DFT results

Sb3Al3P5As in Pmm2, No. 25, keeping the Ga3Al3P5As lattice; PBE; DOS within ~0.4 eV of EF 0.316 states/eV per atom
alpha-Ga2O3 in R-3c, No. 167, (11-20) biaxial strain, ε = -1%; GFN1-xTB (tight binding); strain energy 1.407 meV/atom; average in-plane normal stress (+ tensile, − compressive) -2.239 GPa
ordered Al0.75Ga0.25N in P3m1, No. 156, shear strain of +4.5% between the [1-100] and [0001] directions; HSE06@PBE; calculated minimum direct energy gap 4.412 eV [measured: Al0.75Ga0.25N (alloy, P63mc): band gap 5.2 eV (film, doped, 295 K, photoluminescence)]
Pb11Si in P1, No. 1; PBEsol (remark: doubtful: it includes the strain energy of another functional's geometry); formation energy 0.08 eV/atom
ZrSiTe in P4/nmm, No. 129; PBEsol; theoretical density 6.557 g/cm^3; average nearest-neighbour interatomic distance 2.770 Å; a 3.694 Å; lattice constant c 9.164 Å; average distance from the Te site to its 9 nearest neighbors 3.289 Å [measured: density 6.309 g/cm³ (tetragonal, X-ray density from lattice parameters), a = 3.7, c = 9.51 Å]
double perovskite Cs2InSbBr6, (111) biaxial strain, ε = -1%; HSE06; calculated band gap Eg 0.00 eV
ordered CuIn0.5Al0.5O2 in P-3m1, No. 164, (0001) biaxial strain, ε = -1.6%; SevenNet-0+D3(BJ) (machine-learned potential); atomic volume 11.5 Å^3/atom
Sc5Al2N7 in R-3m, No. 166, -1% [0001] uniaxial strain; PBE; atomic volume 10.6 Å^3/atom